First-principles data

Crystal & Space group & Case & Functional & Remark & Result & experiment \\
\hline
CsAgO & I4/mmm & - & MACE-MPA-0 (machine-learned potential) & - & shear modulus (Hill average) 5.34 GPa; Young's modulus (Hill average) 14.80 GPa; elastic constant C11 30.65 GPa; elastic constant C12 14.93 GPa; elastic constant C13 15.54 GPa; elastic constant C33 43.57 GPa & - \\
antifluorite Mg2Ge & Fm-3m & Zr substituting for Mg, 1 in 16 & HSE & doubtful: the moment doesn't fit the electron count, so bands are partly filled on this k-mesh & calculated widest gap near the Fermi level 0.489 eV; calculated gap between filled and empty levels 0.000 eV; net spin moment of the cell 1.25 μB; largest spin moment on one atom 0.468 μB & undoped Mg2Ge (Fm-3m): band gap 0.57 eV (optical indirect gap) \\